Computed values

When SrAlNbO5 in C2/c is calculated with r²SCAN, the density is 4.49 g/cm³ and the cohesive energy is 6.47 eV/atom.

We ran r²SCAN on BaAuGe in Fmm2 and found that its plasma energy in r2SCAN is 2.35 eV, its resistivity at 300 K of a square wire 8 nm wide in r2SCAN is 84.0 μΩ cm, its phonon-limited resistivity at 77 K by Ziman's formula in r2SCAN is 24.57 μΩ cm, its rise of the phonon-limited resistivity with temperature at 300 K in r2SCAN is 0.34 % per K, its Drude lifetime of the electrons at 300 K in r2SCAN is 7.7 fs and its ratio of the highest to the lowest resistivity by direction is 6.31.

We ran PBEsol on AlB2 in P6/mmm and found that its lowest optical vibration at Γ is 298 cm⁻¹ and its highest vibration at Γ, without the longitudinal shift is 976 cm⁻¹. Experiment gives AlB2 (P6/mmm) a highest zone-centre phonon of 980 cm⁻¹ (hexagonal AlB2-type, Raman scattering).

When La2Re2I in P63/mmc is calculated with r2SCAN+rVV10, the calculated band gap is 0.00 eV.